Calculated properties

Compound & Space group & Theory & Remark & Result & experiment \\
\hline
Fe5Ge2TiV2 & R-3m & r2SCAN meta-GGA & - & largest atomic moment 2.11 μB; magnetisation 0.00 T; size of the spin polarisation at Fermi level 0.0 %; lead of parallel spins over the best other order -68 meV per magnetic atom & - \\
LuPd2Zr & P4/mmm & r2SCAN meta-GGA & - & computed band gap 0.00 eV & - \\
ClNaS25Zn25 & R3 & r2SCAN meta-GGA & - & energy of formation -0.99 eV/atom & - \\
Mo2N3Sr & P-6m2 & r2SCAN+rVV10 & - & energy of formation -0.73 eV/atom & - \\
MgTe containing 10^17.62 Li atoms/cm³, grown at 1000 °C and anion richness 0.95 (0 = anion-poor, 1 = anion-rich) & - & VASP (PBEsol) & - & log10 of the holes per cm³ 16.92; log10 of the solubility per cm³ 21.48; supersaturation -1.03 eV & - \\
InLu3Pt2Y2 & I-42m & r2SCAN meta-GGA & - & density 10.06 g/cm³; energy above competing phases 43 meV/atom; cohesive energy 5.28 eV/atom; states at Fermi level 1.00 per eV per atom & - \\
AuLi3Te2 & Ibam & HSE06 hybrid DFT & - & computed least direct gap 2.02 eV & - \\
HgTe2Ti(0001) & P6_3/mmc & r2SCAN meta-GGA & - & surface energy 0.09 J/m2 & - \\
AlF5Sr & C2/c & r2SCAN meta-GGA & - & volume 14.6 Å³/atom & AlF5Sr (P21/c): volume 12.76 Å³/atom (295 K, diffraction) \\
NbN on nitride planes Al·Al·Al·Al·Al·Al·Al·In·Al·Al·Al·Al·Al on GaN at +0% strain, In in channel plane 5 & - & our DFT code (PBE) & planes in order from the GaN & sheet density 16.9 10¹²/cm²; least buckling of a nitride plane 0.57 Å; depth of the electron gas 10.0 Å; subband splitting 0.715 eV & - \\
alphaII-O5PV & - & r2SCAN+rVV10 & - & energy of formation -2.48 eV/atom & O5PV (phase not stated): formation enthalpy -1658.5 kJ/mol (298 K) \\
Pb5Sn4Te10 & R-3m & r2SCAN meta-GGA & - & energy of formation -0.36 eV/atom & - \\